DFT results

Calculations on Eu2SiS4 in P21 with r2SCAN+U, with Eu²⁺ and U = 5 eV yield a position of the lowest empty 4f level by r2SCAN+U of 10.7 eV and a position of the highest filled 4f level by r2SCAN+U of 0.5 eV.

With DFT (r2SCAN), we obtain for Fe2USi2 in #139 a density of 8.63 g/cm³, an energy above competing phases of -52 meV/atom, a cohesive energy of 5.25 eV/atom and a states at Fermi level of 0.48 per eV per atom.

Calculations on Al2CuIr in #67 with DFT (r2SCAN) yield a density of 9.68 g/cm³, an energy above competing phases of -40 meV/atom, a cohesive energy of 5.27 eV/atom and a states at Fermi level of 0.08 per eV per atom.

With r2SCAN+U, we obtain for FeMnLi2O4 in #113 a net magnetic moment of 0.12 μB/atom.

Calculations on Co2GaAl4 in Cmcm with DFT (r2SCAN) yield a density of 5.19 g/cm³, an energy above competing phases of 8 meV/atom, a cohesive energy of 4.18 eV/atom and a states at Fermi level of 0.12 per eV per atom.

With DFT-PBE, we obtain for Ni2YB2C in #139 a density of 6.09 g/cm³, an energy above competing phases of -31 meV/atom, a cohesive energy of 6.20 eV/atom and a states at Fermi level of 0.57 per eV per atom.

Calculations on Al2CaSe4 in #166 with hybrid DFT (HSE06) yield a calculated band gap of 1.68 eV.

With DFT (r2SCAN), we obtain for Mn2O3 in #148 a volume of 10.0 Å³/atom. When Mn2O3 (Ia-3) is measured, the volume is 10.44 Å³/atom (diffraction).

With DFT-PBE, we obtain for Al2SrTe4 in #97 a density of 4.54 g/cm³, an energy above competing phases of 13 meV/atom and a cohesive energy of 3.43 eV/atom.

With r2SCAN+rVV10, we obtain for Sn2Ti3O8 in #166 a formation energy of -2.70 eV/atom.

With DFT-PBE, we obtain for TaNa3Te4 in #114 a net magnetic moment of 0.00 μB/atom.

With DFT (r2SCAN), we obtain for RbAlSe2O8 in #2 a net magnetic moment of 0.00 μB/atom.

Calculations on CoLiK2H6 in #225 with hybrid DFT (HSE06) yield a net magnetic moment of 0.00 μB/atom.

With DD-r2SCANH, we obtain for magnesite (MgCO3) an excess of the least direct gap over the band gap by DD-r2SCANH of 0.49 eV.

Calculations on TaCuCs2Se4 in #5 with r2SCAN+rVV10 yield a volume of 32.9 Å³/atom.

With DFT (r2SCAN), we obtain for Ni2CaSi in #166 a density of 5.26 g/cm³, an energy above competing phases of 36 meV/atom, a cohesive energy of 4.52 eV/atom and a states at Fermi level of 0.30 per eV per atom.

With r2SCAN+rVV10, we obtain for OsOF3 in #87 a largest atomic moment of 0.87 μB, a magnetisation of 0.00 T and a lead of parallel spins over the best other order of -43.9 meV per magnetic atom.

With r2SCAN+rVV10, we obtain for Bi2AlNaK2 in #72 a volume of 33.6 Å³/atom.

With DFT (r2SCAN), we obtain for ReLaCaC2 in #62 a density of 6.88 g/cm³, a cohesive energy of 6.03 eV/atom and a states at Fermi level of 0.44 per eV per atom.

With r2SCAN+U+rVV10, we obtain for FeTl2LiCl6 in #127 a largest atomic moment of 3.97 μB, a magnetisation of 0.00 T and a lead of parallel spins over the best other order of -137 meV per magnetic atom.

With DFT (r2SCAN), we obtain for Rh2TaSbO8 in Imm2 a volume of 11.1 Å³/atom.

Calculations on RuAlCaO5 in #15 with DFT (r2SCAN) yield a volume of 11.9 Å³/atom.

With DFT (r2SCAN), we obtain for MnSr3AsF5 in #160 a largest atomic moment of 3.83 μB, a magnetisation of 0.00 T and a lead of parallel spins over the best other order of -154 meV per magnetic atom.

Calculations on Hf2ThYN5 in #8 with DFT-PBEsol yield a density of 9.39 g/cm³.

With r2SCAN+rVV10, we obtain for NaHSO4 in #9 a net magnetic moment of 0.00 μB/atom.

With DFT-PBE, we obtain for Lu3GeN in #221 a volume of 19.3 Å³/atom.

With hybrid DFT (HSE06), we obtain for SnCaSr in #62 a calculated least direct gap of 0.66 eV and a density of 3.88 g/cm³.

Calculations on Mn(OH)Cl in P63mc with r2SCAN+rVV10 yield a density of 3.37 g/cm³, an energy above competing phases of 8 meV/atom and a cohesive energy of 4.05 eV/atom.

Calculations on SnPd3 in #221 with BEEF-vdW yield a net magnetic moment of 0.00 μB/atom.

Calculations on HfOsGa2 in Cmcm with DFT (r2SCAN) yield a formation energy of -0.35 eV/atom.

Calculations on Sn4PdCs4 in #15 with DFT-PBE yield a density of 4.67 g/cm³, an energy above competing phases of -13 meV/atom and a cohesive energy of 2.50 eV/atom.

With DFT (r2SCAN), we obtain for PdRuMn2 in #225 a bulk modulus of 167 GPa.